Computed values

Crystal	Space group	Case	Functional	Remark	Result	expt.
CoNiCu2	R3m	(11-20) surface, 7.4 Å film	DFT-PBEsol	-	electron work function 4.49 eV	-
BaPt2AsSb	P21/m	-	DFT-PBEsol	doubtful	electronic DOS in a window of about ±0.2 eV centered on the Fermi energy 0.483 states/eV per atom	-
Ir8SiO15	P1	middle pair	PET-OMAD-S (machine-learned potential)	-	pair interaction energy (negative = attractive) -0.563 eV	-
Ti4GeN3	P63/mmc	In_Ge, 25% In doping	DFT-r2SCAN	-	a 3.011 Å; unit-cell parameter c 22.98 Å; average distance from the dopant site to its 12 nearest neighbors 2.993 Å; relative change in volume per atom 1.622 %	-
fluorite calcium difluoride	-	(311) slab, 16.3 Å slab	DFT-HSE06	-	calculated E_g 7.61 eV	bulk CaF2 (Fm-3m): band gap 12.0 eV (298 K)
Sc2Pd9Te	P4/mmm	-	DFT-r2SCAN	-	electronic DOS in a window of about ±0.4 eV centered on the Fermi energy 0.604 states/eV per atom	-
Sn5Ge3Si4	Pm	Bi_Sn (site 5 of 5), substitution level 1/10	DFT (LDA)	doubtful: it includes the strain energy of another functional's geometry	substitutional energy 0.74 eV	-
CaSn2Br6	C2/m	sheet, 2 layers	DFT-HSE06	-	effective mass of electrons 0.43 m0	-
MoRh2	Pnma	(001) slab, 12.3 Å slab	DFT-r2SCAN	-	electron work function 4.28 eV	-
V4MnAl	P4/mmm	-	r²SCAN+SOC	-	electronic DOS in a window of about ±0.4 eV centered on the Fermi energy 1.072 states/eV per atom	-
PtNi2Ag3O6	C2/m	-	r²SCAN+rVV10	-	calculated E_g 0.00 eV	-
TaNbCN	P3m1	O_N (site 3 of 3), substitution level 1/12	DFT-PBEsol	-	electronic DOS in a window of about ±0.4 eV centered on the Fermi energy 0.364 states/eV per atom	-
La2InGaO6	C2/m	-	DFT-HSE06	-	average volume per atom 12.9 Å^3/atom	-
Fe3Co2	I4/mmm	-	DFT-PBEsol	-	magnetic moment per atom 2.26 Bohr magnetons per atom	-
TiCu2	Cmcm	(010) slab, 11.3 Å slab	DFT-r2SCAN	doubtful: it includes the strain energy of another functional's geometry	E_surf 1.78 J/m^2	-
CrGa4	Im-3m	neutral V_Cr, 25-site supercell	DFT-r2SCAN	-	avg. 1NN radial relaxation around the defect (+ outward, − inward) -0.069 Å; maximum host-atom displacement 0.097 Å	-
Rb2K2BeAs2	-	(11-20) thin film, film thickness ~8 Å, plane indexed on the ordered lattice, Mg replacing the outermost Be atoms	DFT-HSE06	-	E_vac − E_VBM 3.18 eV	-
VSnPtS6	Cm	2D slab, layer count 1	DFT-PBEsol	doubtful: it includes the strain energy of another functional's geometry	formation energy per atom -0.50 eV atom⁻¹	-
Cs2TeCl4Br2	I4/mmm	-	GW (G₀W₀@r²SCAN)	-	calculated E_g 4.08 eV	-
YAuAgIn	-	(110) thin film, film thickness ~10 Å	DFT-HSE06	-	electronic DOS in a window of about ±0.2 eV centered on the Fermi energy 0.419 states/eV per atom	-
Zr2Ge	P-62m	(10-10) surface, 6.4 Å film	DFT (LDA)	doubtful: it includes the strain energy of another functional's geometry	E_surf 2.18 J/m^2	-
monoclinic hafnium dioxide	P21/c	-	HSE12s	-	calculated max. energy gap near E_F 6.040 eV; calculated highest occupied to lowest unoccupied eigenvalue gap 6.040 eV	band gap 5.9 eV
silver aluminum disulfide (AgAlS2)	P3m1	Bi_Ag, substitution level 1/9	DFT-PBEsol	doubtful: the moment doesn't fit the electron count, so bands are partly filled on this k-mesh	net spin magnetization integrated over the cell 1.402 Bohr magnetons; maximum site-projected spin moment 0.225 Bohr magnetons	-
Mg3Ni2PdGa3	P-6	-	WC	doubtful: it includes the strain energy of another functional's geometry	excess enthalpy over a mechanical mixture of P-62m MgPdGa and P-62m MgNiGa -9.713 meV atom⁻¹	-